compound  space group  case  functional  remark  result  expt.
InAlN$_{2}$  P3m1, no. 156  P = 2 GPa  HSE06  -  theoretical smallest direct gap 2.136 eV  Al0.5In0.5N (alloy, wurtzite, P63mc): optical gap = 2.56 eV (film, sputtered on sapphire, degenerate n-type 10^20-10^21 cm-3, Burstein-Moss shifted)
tetragonal zircon BiVO$_{4}$  I4$_{1}$/amd, no. 141  -  HSE06  -  volume 14.3 Å³/atom  volume = 14.63 Å³/atom (diffraction)
Mn$_{3}$PdPt$_{2}$Ni$_{6}$  C2/m, no. 12  -  PBEsol  -  bulk modulus 209 GPa  -
As4Se3Te3  Cm  -2% biaxial strain in the (100) plane  r2SCAN+D3(BJ)  -  lowest optical phonon at the zone centre (negative if imaginary) 37.56 cm⁻¹  -
MoPd6Zn  P4/mmm  -  MACE-MPA-0 (machine-learned potential)  -  lowest optical phonon at the zone centre (negative if imaginary) 100.9 cm⁻¹  -
Y$_{2}$Ru$_{3}$Pt  R-3m, no. 166  -  PBEsol  -  volume 17.5 Å³/atom  -
Pd$_{3}$CuNi$_{2}$In$_{6}$  R-3, no. 148  -  HSE06  -  volume 19.2 Å³/atom  -
NaBiTi$_{2}$O$_{6}$  Imm2, no. 44  -  r2SCAN+D3(BJ)-ATM  -  lowest optical phonon at the zone centre (negative if imaginary) -69.09 cm⁻¹; mean electronic relative permittivity 6.434; long-wavelength refractive index (mean over directions) 2.537  NaBiTi2O6 (alloy, R3c): refractive index = 2.321 (film, transmission fringes)
TlSiTe$_{3}$  C2/m, no. 12  -  LDA  -  lowest optical phonon at the zone centre (negative if imaginary) 21.11 cm⁻¹  -
HfV3  Fm-3m  -  r2SCAN  -  energy of formation 0.20 eV/atom  -
Rh$_{3}$PtGa$_{2}$  P2/m, no. 10  (001) plane strained biaxially by +2%  TM  -  theoretical band gap 0.00 eV  -
Cs$_{4}$TlBr$_{5}$  I4, no. 79  (001) plane strained biaxially by -0.5%  PBEsol  without LO-TO splitting  top optical phonon 89 cm-1  -
Y$_{2}$Ir$_{2}$Ga  Immm, no. 71  -  HSE06  -  energy of formation -1.00 eV/atom  -
Ge2Si  Fm-3m  -  PBEsol  without LO-TO splitting  top optical phonon 233 cm-1  -
Nb$_{2}$Co  I4/mcm, no. 140  (110) plane strained biaxially by +1.5%  PET-OMAD-S (machine-learned potential)  -  lowest optical phonon at the zone centre (negative if imaginary) 93.97 cm⁻¹  -
Nb$_{2}$VZn  P4/mmm, no. 123  -  PBEsol  -  energy of formation -0.01 eV/atom  -
Ga$_{3}$Al$_{2}$P$_{2}$Sb$_{3}$  R3m, no. 160  sheared by +2.25% between the [11-20] and [1-100] axes  mBEEF  -  theoretical band gap 0.45 eV  -
hexagonal-diamond Ge  P63/mmc  +0.8% biaxial strain in the (0001) plane  r2SCAN  -  strain normal to the (0001) plane -0.240 %  -
CaCu$_{2}$Zn$_{2}$  I4/mmm, no. 139  -  PET-OMat-S (machine-learned potential)  -  lowest optical phonon at the zone centre (negative if imaginary) 88.69 cm⁻¹  -
Sr$_{2}$GeSe$_{3}$  P-3m1, no. 164  -  PET-OMat-S (machine-learned potential)  -  volume 28.6 Å³/atom  -
ZnSnF$_{6}$  Fm-3m, no. 225  -  LAK  -  energy of formation -2.81 eV/atom  -
La$_{2}$SeSAt$_{2}$  Cm, no. 8  -  SCAN+rVV10  -  theoretical band gap 2.51 eV  -
ScHfO  P4/nmm, no. 129  -  vdW-DF3-opt2  -  density of states within about 0.2 eV of the Fermi level 0.551 states/eV per atom  -
BeMg3SeS3  Cm  -  PBEsol  -  bulk modulus 60 GPa  -